DFT (LDA) run on gold (Au), under an applied pressure of 2.5 GPa finished: V/N = 16 Å3/atom; vs experimental value: Au (Fm-3m) at ambient pressure: volume = 16.88 Å³/atom (293 K, diffraction)
PET-OMat-S (machine-learned potential) run on GeC5Si2 [No. 8] finished: V/N = 10 Å3/atom